First-principles data

Formula  Space group  Case  Theory  Remark  Highest phonon wavenumber at q = 0 (without LO–TO splitting) [cm^-1]  measured
intermetallic Ag7Pb  Fm-3m, cubic  -  DFT (PBEsol)  without LO-TO splitting  163  -
intermetallic MgZnIn2  R-3m, rhombohedral  -  PET-MAD-S 1.6 (machine-learned potential)  without LO-TO splitting  232  -
intermetallic NiAg4Al5  P3m1, trigonal  -  EAM (force field)  doubtful: it relaxed to a cell whose proportions differ from the given one's by over 8%; without LO-TO splitting  291  -
intermetallic Co4PdMn  Cm, monoclinic  -  MACE-MPA-0 (machine-learned potential)  without LO-TO splitting  217  -
BaSrO2 (barium strontium oxide)  P-6m2, hexagonal  +1% [11-20] uniaxial strain  DFT (PBEsol)  without LO-TO splitting  447  -
NiGe4 (nickel germanide)  P3_121, trigonal  -  SevenNet-l3i5 (machine-learned potential)  without LO-TO splitting  200  -
intermetallic Rh7In  Fm-3m, cubic  -  DFT (PBEsol)  without LO-TO splitting  261  -
LuWF6 (lutetium tungsten fluoride)  Fm-3m, cubic  -  DFT (PBEsol)  without LO-TO splitting  631  -
intermetallic NiRhPdGa  F-43m, cubic  -  DFT (PBEsol)  without LO-TO splitting  220  -
InAl3BAs5  R3m, rhombohedral  -  GFN1-xTB (tight binding)  without LO-TO splitting  603  -
Co3Ni3In2  R3m  -  PET-OMat-S (machine-learned potential)  without LO-TO splitting  237  -
Mg2GeO4  I-42d, tetragonal  -  MACE-MPA-0 (machine-learned potential)  without LO-TO splitting  714  Mg2GeO4 (Fd-3m): highest zone-centre phonon 777 cm⁻¹ (powder, Raman)
Hg3Zn3Se4Te2  Cm, monoclinic  -  Stillinger-Weber (force field)  without LO-TO splitting  301  -
intermetallic Nb5MoCu4  P4/mmm, tetragonal  -  SevenNet-l3i5 (machine-learned potential)  without LO-TO splitting  181  -
Sr2TaZrO6 (strontium tantalum zirconium oxide)  R-3, rhombohedral  -  MACE-MPA-0 (machine-learned potential)  without LO-TO splitting  663  -
Ba6SiGeO2  P4/mmm, tetragonal  -  HSE06 hybrid DFT  without LO-TO splitting  322  -
intermetallic Mo2WAl  P4/mmm, tetragonal  -  optPBE-vdW  without LO-TO splitting  325  -
intermetallic NiCu6Al  P4/mmm, tetragonal  -  MACE-MPA-0 (machine-learned potential)  without LO-TO splitting  282  -
Pb2CdSnTe4 (lead cadmium tin telluride)  P2/m, monoclinic  -  SevenNet-l3i5 (machine-learned potential)  without LO-TO splitting  110  -
Si3As4  P-43m, cubic  -1.5% [111] uniaxial strain  DFT (PBEsol)  without LO-TO splitting  427  -
Li2BaSnSTeSe2  Cm  -  MACE-MPA-0 (machine-learned potential)  without LO-TO splitting  315  -
Zr2Ir3CuSi4 (zirconium iridium copper silicide)  P-4m2, tetragonal  -  HSE06 hybrid DFT  without LO-TO splitting  469  -
intermetallic LaPtPdIn2  P4/nmm, tetragonal  -  PET-OMat-S (machine-learned potential)  without LO-TO splitting  188  -
TiMoPbC (titanium molybdenum lead carbide)  P6_3mc, hexagonal  -  HSE06 hybrid DFT  without LO-TO splitting  675  -